PBEsol predicts that PdPtSe$_2$S$_2$ (P$\bar{1}$, #2) (remark: doubtful) has a lattice constant c of 7.880 Å. PBEsol gives N substituting for O (site 1 of 6) in InGa3O6 (Cm) (16.7% N) a lattice constant c of 6.423 Å and a mean distance from the doped site to its 3 nearest neighbours of 1.911 Å. PBEsol predicts that the point defect $\mathrm{Ga_{C}}$ in ZnCdC$_2$O$_6$ (R$\bar{3}$, #148) (12.5% Ga doping) (remark: doubtful) has a lattice constant c of 15.58 Å. rev-vdW-DF2 predicts that SnWO$_5$ (Pmma, #51) (remark: doubtful) has a lattice constant c of 14.42 Å. PBE gives the point defect $\mathrm{N_{O}}$ (next to 2 Ru) in LaSbRu$_2$O$_6$ (R3, #146) (16.7% N doping) a lattice constant c of 13.70 Å, a mean distance from the doped site to its 2 nearest neighbours of 1.811 Å and a change in volume per atom of 3.605 %. PBE+D3(BJ) predicts that CuSnO$_2$ (P4mm, #99) (remark: doubtful) has a lattice constant c of 4.050 Å. PBEsol predicts that the point defect $\mathrm{Si_{P}}$ (next to 2 Al and 2 In) in InGaAlP$_3$ (Imm2, #44) (1/15 substitution) (remark: doubtful) has a lattice constant c of 16.97 Å. r2SCAN+D3(BJ) gives PbF$_4$ (I4/mmm, #139) (remark: doubtful) a lattice constant c of 7.840 Å. As measured, it has a = 4.247, c = 8.03 Å (SnF4 type). PBEsol gives KPt$_2$Se$_3$ (R$\bar{3}$m, #166) (remark: doubtful) a lattice constant c of 18.97 Å. PBEsol predicts that RuPt (P4/mmm, #123) (-1.6% biaxial strain in the (001) plane) (remark: doubtful: the k-mesh, or the interpolation on it, may be too coarse) has a lattice constant c of 3.936 Å. PBEsol predicts that the point defect $\mathrm{Sn_{Al}}$ (site 1 of 3) in GaAlSb$_2$ (P3m1, #156) (1/12 substitution) (remark: doubtful) has a lattice constant c of 21.26 Å. PBEsol predicts that the point defect $\mathrm{N_{O}}$ (next to 2 Nb) in Pb$_2$FeNbO$_6$ (Pmm2, #25) (8.33% N doping) (remark: not the ground state; doubtful) has a lattice constant c of 4.018 Å and a change in volume per atom of -2.592 %. PBEsol predicts that the point defect $\mathrm{S_{N}}$ in NaLiAsPN$_4$ (I$\bar{4}$, #82) (1/16 substitution) has a lattice constant c of 7.206 Å, a mean distance from the doped site to its 2 nearest neighbours of 2.158 Å and a change in volume per atom of 4.587 %. PBE predicts that the point defect $\mathrm{P_{Se}}$ in Se (P3$_1$21, #152) (-0.8% biaxial strain in the (0001) plane, 1/27 doping) has a lattice constant c of 5.220 Å, a mean distance from the doped site to its 2 nearest neighbours of 2.328 Å and a change in volume per atom of -1.184 %. PBEsol gives the point defect $\mathrm{As_{C}}$ in Ti$_3$C$_2$F (P$\bar{4}$m2, #115) (1/8 substitution) a lattice constant c of 7.981 Å, a mean distance from the doped site to its 6 nearest neighbours of 2.450 Å and a change in volume per atom of 4.247 %. r²SCAN gives the point defect $\mathrm{Sb_{Si}}$ (site 3 of 4) in LaTi$_3$Si$_4$ (Pm, #6) (25% Sb doping) (remark: doubtful) a lattice constant c of 7.275 Å and a change in volume per atom of 6.366 %. PBE gives the point defect $\mathrm{Hf_{Zr}}$ (site 2 of 2) in Zr$_2$GeSiO$_8$ (I$\bar{4}$, #82) (1/4 substitution) (remark: doubtful) a lattice constant c of 10.63 Å and a change in volume per atom of -0.165 %. PBEsol predicts that Bi substituting for Ge (site 1 of 2) in SnGe3Se8 (P-4) (1 in 6) has a lattice constant c of 10.17 Å, a mean distance from the doped site to its 4 nearest neighbours of 2.747 Å and a change in volume per atom of 1.218 %. PBEsol gives the point defect $\mathrm{F_{O}}$ in HfO$_2$ (P4$_2$/nmc, #137) (biaxial ε$_∥$ = -3% on (001), 25% F) (remark: doubtful) a lattice constant c of 5.326 Å. LDA gives the point defect $\mathrm{Sn_{Al}}$ in AlSb (I$\bar{4}$m2, #119) (biaxial ε$_∥$ = -1.5% on (001), 12.5% Sn) (remark: doubtful) a lattice constant c of 6.353 Å. rVV10 gives graphite (C) (P63/mmc) (remark: doubtful: the k-mesh, or the interpolation on it, may be too coarse) a lattice constant c of 6.734 Å, a density of 2.242 g/cm³ and a mean spacing of the layers of 3.367 Å. In experiments on it, a = 2.456, c = 6.706 Å (graphite) and the density is 2.25 g/cm³ (hexagonal (graphite)). PBEsol gives the point defect $\mathrm{Ga_{Si}}$ (next to 4 Si) in GeSi$_3$ (R3m, #160) (+1% biaxial strain in the (0001) plane (cubic {111}), 8.33% Ga substitution) (remark: doubtful) a lattice constant c of 18.96 Å and a mean distance from the doped site to its 4 nearest neighbours of 2.387 Å. PBEsol gives a vanadium atom occupying a Ti lattice site in BaSrTi$_2$O$_6$ (I4mm, #107) (1/6 substitution) (remark: doubtful) a lattice constant c of 7.846 Å. PBE predicts that hcp Zn (P63/mmc) (remark: doubtful) has a lattice constant c of 5.041 Å. Measurements on it find a = 2.66, c = 4.94 Å (hexagonal). PBE gives Ga substituting for Si in Si2CGe (P-4m2) (12.5% Ga) a lattice constant c of 5.296 Å, a mean distance from the doped site to its 2 nearest neighbours of 2.134 Å and a change in volume per atom of 0.323 %. rev-vdW-DF2 predicts that BN (P$\bar{6}$m2, #187) (remark: doubtful) has a lattice constant c of 6.522 Å. Experiment gives it a = 2.504, c = 6.661 Å (α, hexagonal). PBEsol gives As substituting for Si (site 2 of 3) in Ir4GeSi3 (Pmc21) (16.7% As) a lattice constant c of 5.501 Å, a mean distance from the doped site to its 8 nearest neighbours of 2.591 Å and a change in volume per atom of 1.999 %. PBEsol predicts that ReO3 (P6322) (under +1.5% of biaxial strain in the (0001) plane) (remark: doubtful) has a lattice constant c of 4.398 Å. In experiments on unstrained ReO3 (P6322), a = 4.848, c = 4.48 Å. PBE gives the point defect $\mathrm{N_{O}}$ (site 2 of 2) in MgSeO (R3, #146) (1/8 substitution) (remark: doubtful) a lattice constant c of 9.928 Å. PBEsol predicts that GeSn$_2$N$_4$ (I$\bar{4}$2d, #122) (remark: doubtful) has a lattice constant c of 6.765 Å. PBE gives the point defect $\mathrm{Ga_{Sn}}$ in ZnSnO$_3$ (C2/m, #12) (25% Ga doping) (remark: doubtful) a lattice constant c of 8.325 Å. PBEsol predicts that the point defect $\mathrm{Cl_{O}}$ (next to 2 Zr) in Ba$_2$ZrNbO$_6$ (P4/mmm, #123) (16.7% Cl doping) has a lattice constant c of 8.097 Å, a mean distance from the doped site to its 2 nearest neighbours of 2.489 Å and a change in volume per atom of 17.99 %.